Computed values

Compound & Symmetry & Case & measured & Theory & Result \\
\hline
NbW3S8 & Pmm2 & - & - & PBE+D3(BJ) & lattice constant a 3.191 Å; lattice constant b 11.98 Å; lattice constant c 5.533 Å; density 7.074 g/cm³; mean distance to the nearest neighbour 2.413 Å; shortest distance from S to its first shell of neighbours 2.404 Å \\
GeSi2 & Cm & +1.6% uniaxial strain along [010] & - & PBE & lattice constant a 10.90 Å; lattice constant b 3.991 Å; lattice constant c 12.96 Å; density 3.035 g/cm³; mean distance to the nearest neighbour 2.383 Å; shortest distance from Ge to its first shell of neighbours 2.424 Å \\
Fe$_6$GaSb & P-6m2 & spin-polarized, FM & - & PBE & lattice constant a 5.310 Å; lattice constant c 4.284 Å; density 8.358 g/cm³; mean distance to the nearest neighbour 2.538 Å \\
PtCu & P4/mmm & at 6 GPa & PtCu (hongshiite, R-3m) at ambient pressure: density = 15.75 g/cm³ & PBEsol & lattice constant a 2.712 Å; lattice constant c 3.520 Å; density 16.59 g/cm³; mean distance to the nearest neighbour 2.603 Å; shortest distance from Pt to its first shell of neighbours 2.603 Å; longest distance from Pt to its first shell of neighbours 2.712 Å \\
Mg$_2$NiCd$_2$Zn & F222 & - & - & r2SCAN & lattice constant a 5.349 Å; lattice constant b 8.665 Å; lattice constant c 18.41 Å; density 6.187 g/cm³; mean distance to the nearest neighbour 2.639 Å; shortest distance from Cd to its first shell of neighbours 2.692 Å \\
monoclinic NiP2 & C2/c & - & a = 6.374, b = 5.616, c = 5.629 Å (single crystal, 100 K, single-crystal X-ray diffraction, on the paper's own axes), density = 4.62 g/cm³ & PBEsol & lattice constant a 6.321 Å; lattice constant b 5.566 Å; lattice constant c 5.578 Å; density 4.700 g/cm³; mean distance to the nearest neighbour 2.179 Å; β of the conventional cell 119.7 ° \\
HfTe$_2$ & P-3m1 & - & a = 3.951, c = 6.659 Å (CdI2 type) & PBE+D3(BJ) & lattice constant a 3.879 Å; lattice constant c 6.537 Å; density 8.454 g/cm³; mean distance to the nearest neighbour 2.869 Å; shortest distance from Hf to its first shell of neighbours 2.869 Å; longest distance from Hf to its first shell of neighbours 2.869 Å \\
ordered PtSb$_{0.5}$As$_{0.5}$ & P-6m2 & -1% (0001) biaxial strain & - & PBEsol & lattice constant a 3.993 Å; lattice constant c 5.490 Å; density 12.85 g/cm³; mean distance to the nearest neighbour 2.674 Å; shortest distance from As to its first shell of neighbours 2.666 Å; longest distance from As to its first shell of neighbours 2.666 Å \\
Sr$_3$ZrTi$_2$O$_9$ & P-3m1 & -3% uniaxial deformation along [0001] & - & LDA & lattice constant a 5.615 Å; lattice constant c 6.635 Å; density 5.443 g/cm³; mean distance to the nearest neighbour 2.091 Å; shortest distance from Sr to its first shell of neighbours 2.731 Å; longest distance from Sr to its first shell of neighbours 2.808 Å \\
Ge2Y2Te5 & P-3m1 & - & - & rVV10 & lattice constant a 4.364 Å; lattice constant c 17.56 Å; density 5.509 g/cm³; mean distance to the nearest neighbour 3.032 Å; shortest distance from Y to its first shell of neighbours 2.994 Å; longest distance from Y to its first shell of neighbours 3.251 Å \\
TiNiSi$_2$ & P4/mmm & - & - & PBEsol & lattice constant a 3.777 Å; lattice constant c 3.501 Å; density 5.412 g/cm³; mean distance to the nearest neighbour 2.575 Å; shortest distance from Si to its first shell of neighbours 2.575 Å; longest distance from Si to its first shell of neighbours 2.670 Å \\
SnSi$_5$C$_4$Ge$_2$ & P3m1 & -1.5% uniaxial deformation along [1-100] & - & PBE & lattice constant a 3.361 Å; lattice constant c 17.58 Å; density 4.338 g/cm³; mean distance to the nearest neighbour 1.987 Å; shortest distance from Sn to its first shell of neighbours 2.120 Å; longest distance from Sn to its first shell of neighbours 2.123 Å \\
Ti$_2$VWSi$_8$ & C222 & -3% (001) biaxial strain & - & r2SCAN & lattice constant a 7.914 Å; lattice constant b 8.221 Å; lattice constant c 4.711 Å; density 6.016 g/cm³; mean distance to the nearest neighbour 2.443 Å; shortest distance from W to its first shell of neighbours 2.516 Å \\
FeSi-type RuSi & - & - & a = 4.701 Å (powder), density = 8.3 g/cm³ (cubic, T^4) & PBEsol & lattice constant a 4.695 Å; density 8.288 g/cm³; mean distance to the nearest neighbour 2.386 Å \\
FeNiF$_4$ & Cmmm & - & - & PBEsol & lattice constant a 6.613 Å; lattice constant b 6.725 Å; lattice constant c 3.091 Å; density 4.604 g/cm³; mean distance to the nearest neighbour 1.997 Å \\
LaScAl$_2$O$_6$ & Imm2 & - & - & r2SCAN & lattice constant a 5.300 Å; lattice constant b 7.414 Å; lattice constant c 5.226 Å; density 5.399 g/cm³; mean distance to the nearest neighbour 1.961 Å; shortest distance from Al to its first shell of neighbours 1.872 Å \\